DFT results

Q: What does r2SCAN give for ordered AlP$_{0.4}$As$_{0.6}$ (space group I$\bar{4}$m2, No. 119) (ε$_{biax}$ = +2% in the (110) plane)?
A: The cell length a is 3.962 angstrom, the unit cell dimension c is 28.51 angstrom, the calculated density is 3.131 g cm⁻³, the mean nearest-neighbour (NN) spacing is 2.435 angstrom, the minimum first-shell coordination distance d$_{min}$ of Al is 2.407 angstrom and the d$_{max}$ from Al to its first coordination shell is 2.464 angstrom.

Q: What does PBEsol give for ordered Ga$_{0.5}$Al$_{0.5}$BN$_2$ (space group Amm2, No. 38)?
A: The longitudinal wave speed c$_L$ in a polycrystal is 10.69 km s⁻¹, the transverse sound velocity v$_t$ of the polycrystalline aggregate is 6.363 km s⁻¹ and the elastic-constant Debye temperature T$_D$ is 1039 K.

Q: What does vdW-DF give for cupric oxide (CuO) (space group P4$_2$/mmc, No. 131)?
A: The mean atomic volume is 11.8 Å³ per atom.
As measured, CuO (C2/c) has a volume of 10.11 Å³/atom (diffraction).

Q: What does vdW-DF2 give for Li2O (space group Pnma) (-2.4% biaxial strain in the (001) plane)?
A: The calculated band gap is 5.50 eV.
Experimentally, unstrained Li2O (Fm-3m) has a band gap of 8.0 eV (single crystal).

Q: What does r2SCAN give for MnP-type platinum monogermanide?
A: The formation enthalpy is -0.47 eV/atom.
Experiment gives it a formation enthalpy of -91 kJ/mol (by direct synthesis calorimetry).

Task: estimate the PBEsol result for Nb$_3$B$_2$ (space group P4/mbm, No. 127) (remark: without LO-TO splitting).
Answer: highest-frequency Γ mode without LO–TO splitting 657 cm⁻¹

Q: What does LDA give for AlB2-type magnesium diboride (remark: without LO-TO splitting)?
A: The highest-frequency Γ mode without LO–TO splitting is 708 cm⁻¹.

Task: estimate the MACE-MPA-0 (machine-learned potential) result for Sn$_4$CuAg (space group P4/mmm, No. 123).
Answer: G$_{Hill}$ 10.32 GPa, VRH-averaged elastic modulus E 29.21 GPa, elastic stiffness coefficient c$_{11}$ 73.42 GPa, elastic stiffness coefficient c$_{12}$ 57.28 GPa, elastic stiffness coefficient c$_{13}$ 43.76 GPa and elastic stiffness coefficient c$_{33}$ 78.51 GPa

Q: What does r2SCAN give for LiRhPdZn (space group F-43m)?
A: The calculated density is 8.933 g cm⁻³, the mean nearest-neighbour (NN) spacing is 2.571 angstrom, the cell length a is 5.938 angstrom and the Li-site bond length averaged over the 8 nearest neighbours is 2.571 angstrom.

Q: What does TASK give for YLi$_2$NaP$_2$ (space group P$\bar{3}$m1, No. 164) (lattice parameters set to NaLi$_2$YAs$_2$ values)?
A: The calculated smallest direct gap is 2.349 eV.

Q: What does CHGNet 0.3.0 (machine-learned potential) give for tetranickel nitride (Ni$_4$N) (space group Pm$\bar{3}$m, No. 221) (ε$_{biax}$ = +2.4% in the (001) plane)?
A: The E$_{strain}$ is 9.673 meV per atom and the mean in-plane stress σ$_∥$ (positive = tensile) is 6.691 GPa.

Task: estimate the MACE-MPA-0 (machine-learned potential) result for AuNiTi$_2$ (space group P4mm, No. 99).
Answer: mean atomic volume 15.3 Å³ per atom

Q: What does HISS give for tetragonal CuSrO$_2$ (ε_[110] = +1.2%, uniaxial)?
A: The DOS near E$_F$ (about ±0.2 eV) is 0.136 states/eV per atom.

Task: estimate the PBEsol result for In$_2$Ga$_2$AsBi$_3$ (space group Pmm2, No. 25).
Answer: DOS near E$_F$ (about ±0.2 eV) 0.124 states/eV per atom, G$_{Hill}$ 17.79 GPa, VRH-averaged elastic modulus E 46.86 GPa, Poisson's ratio ν$_H$ in the Hill approximation 0.317, longitudinal wave speed c$_L$ in a polycrystal 3.102 km s⁻¹ and transverse sound velocity v$_t$ of the polycrystalline aggregate 1.606 km s⁻¹

Q: What does MACE-MPA-0+D3(BJ) (machine-learned potential) give for In$_2$Se$_2$S (space group Cm, No. 8)?
A: The bulk modulus is 32 GPa.

Task: estimate the LDA result for AgCuZnPbSe4 (space group I-4).
Answer: DOS near E$_F$ (about ±0.2 eV) 0.294 states/eV per atom, G$_{Hill}$ 19.23 GPa, VRH-averaged elastic modulus E 52.45 GPa, elastic stiffness coefficient c$_{11}$ 79.65 GPa, elastic stiffness coefficient c$_{12}$ 57.27 GPa and elastic stiffness coefficient c$_{13}$ 56.18 GPa

Task: estimate the HSE06 result for CsRbGeCl4 (space group I4mm) (+2% uniaxial strain along [110], other dimensions held).
Answer: mean nearest-neighbour (NN) spacing 2.855 angstrom, minimum first-shell coordination distance d$_{min}$ of Ge 2.498 angstrom and d$_{max}$ from Ge to its first coordination shell 2.896 angstrom

Q: What does SevenNet-0 (machine-learned potential) give for Ni3Ag2Bi (space group P-6m2)?
A: The bulk modulus is 96 GPa.

Q: What does HLE16 give for chalcopyrite SnBeP$_2$?
A: The calculated band gap is 1.57 eV.

Task: estimate the RPA@r2SCAN result for ordered MgSn$_{0.5}$Ge$_{0.5}$N$_2$ (space group I$\bar{4}$, No. 82).
Answer: formation enthalpy -0.57 eV/atom

Q: What does PBEsol give for ordered LiSn$_{0.5}$Ge$_{0.5}$Se$_{1.5}$S$_{0.5}$ (space group Cm, No. 8) (ε$_{biax}$ = -1.6% in the (100) plane)?
A: The static k value is 25.8.

Task: estimate the PET-OMAD-S+D3(BJ) (machine-learned potential) result for ZrCl4 (space group I-42m).
Answer: mean atomic volume 28.9 Å³ per atom
In experiments on ZrCl4 (P2/c), the volume is 27.82 Å³/atom (diffraction).

Task: estimate the vdW-DF3-opt1 result for In$_3$Nb$_5$ (space group Cmmm, No. 65).
Answer: DOS near E$_F$ (about ±0.2 eV) 0.640 states/eV per atom

Q: What does r2SCAN give for PdNiRh$_4$La$_2$B$_2$ (space group I4/mmm, No. 139) (ε_[001] = -3%, uniaxial)?
A: The cell length a is 6.085 angstrom, the unit cell dimension c is 8.148 angstrom, the calculated density is 9.646 g cm⁻³, the mean nearest-neighbour (NN) spacing is 2.251 angstrom, the minimum first-shell coordination distance d$_{min}$ of Ni is 1.948 angstrom and the d$_{max}$ from Ni to its first coordination shell is 1.948 angstrom.

Task: estimate the EV93 result for AlPO$_2$S$_2$ (space group P1, No. 1).
Answer: calculated band gap 3.80 eV

Task: estimate the PBEsol result for L12 Zn$_3$Ti (space group Pm$\bar{3}$m, No. 221).
Answer: DOS near E$_F$ (about ±0.2 eV) 0.773 states/eV per atom, avg. Fermi velocity v$_F$ 3.680 10⁵ m/s, G$_{Hill}$ 51.40 GPa, VRH-averaged elastic modulus E 134.6 GPa, elastic stiffness coefficient c$_{11}$ 148.4 GPa and elastic stiffness coefficient c$_{12}$ 102.4 GPa

Q: What does r2SCAN give for ScY$_3$C$_2$Te$_2$ (space group P3m1, No. 156) (lattice parameters set to Y$_3$ScC$_2$Se$_2$ values) (remark: doubtful)?
A: The basal-plane ρ$_e$-ph at room temperature is 38.65 micro-ohm cm, the c-axis resistivity due to electron-phonon scattering at room temperature is 111.8 micro-ohm cm, the electron-phonon coupling constant λ is 0.180 and the electronic mean free path ℓ at room temperature is 13.16 nm.

Task: estimate the HSE06 result for Li$_2$AgPS$_4$ (space group I$\bar{4}$2m, No. 121) (sheared by +4.5% between the [100] and [001] axes).
Answer: mean nearest-neighbour (NN) spacing 2.205 angstrom, minimum first-shell coordination distance d$_{min}$ of Ag 2.607 angstrom and d$_{max}$ from Ag to its first coordination shell 2.625 angstrom

Q: What does HSE06 give for Sn$_2$AuSb (space group R$\bar{3}$m, No. 166) (under biaxial strain of +3% in the (0001) plane, other dimensions fixed)?
A: The calculated band gap is 0.00 eV.

Q: What does PBEsol give for Cr$_2$V (space group Fd$\bar{3}$m, No. 227)?
A: The calculated density is 7.063 g cm⁻³, the mean nearest-neighbour (NN) spacing is 2.479 angstrom, the cell length a is 6.630 angstrom and the V-site bond length averaged over the 16 nearest neighbours is 2.779 angstrom.

Q: What does SevenNet-l3i5 (machine-learned potential) give for ZnCdSnO$_3$ (space group P$\bar{3}$m1, No. 164) (remark: without LO-TO splitting)?
A: The highest-frequency Γ mode without LO–TO splitting is 438 cm⁻¹.

Q: What does PBEsol give for Ga$_2$PtRu (space group Fm$\bar{3}$m, No. 225)?
A: The electron-phonon coupling constant λ is 0.274 and the electronic mean free path ℓ at room temperature is 14.29 nm.